Computed values

When SbRh3 (space group Pm-3m, No. 221) (under biaxial strain of -2.4% in the (001) plane) is calculated with HISS (remark: without LO-TO splitting), the highest-frequency Γ mode without LO–TO splitting is 279 cm⁻¹.

When AlB3N3As (space group R3m, No. 160) is calculated with r2SCAN (remark: without LO-TO splitting), the highest-frequency Γ mode without LO–TO splitting is 1165 cm⁻¹.

Experimentally, unstrained BaO2 (I4/mmm) has a highest zone-centre phonon of 843 cm⁻¹ (powder, Raman). When CaC2-type barium dioxide (under uniaxial strain of -2% in the [100] direction) is calculated with r2SCAN (remark: without LO-TO splitting), the highest-frequency Γ mode without LO–TO splitting is 910 cm⁻¹.

We ran GFN1-xTB (tight binding) on Ga4BAs5 (space group R3m, No. 160) (remark: without LO-TO splitting) and found that its highest-frequency Γ mode without LO–TO splitting is 586 cm⁻¹.

When HfAu2Al (space group P63/mmc, No. 194) is calculated with PBEsol (remark: without LO-TO splitting), the highest-frequency Γ mode without LO–TO splitting is 293 cm⁻¹.

We ran r2SCAN+D3(BJ) on MgGeP2O8 (space group C2/m, No. 12) (remark: without LO-TO splitting) and found that its highest-frequency Γ mode without LO–TO splitting is 1256 cm⁻¹.

We ran PBEsol on ZrNbW2N2 (space group Amm2, No. 38) (remark: without LO-TO splitting) and found that its highest-frequency Γ mode without LO–TO splitting is 736 cm⁻¹.

When CrSi2-type tantalum digermanide (+1.5% shear, axes [0001] and [1-100]) is calculated with MACE-MPA-0 (machine-learned potential) (remark: without LO-TO splitting), the highest-frequency Γ mode without LO–TO splitting is 238 cm⁻¹.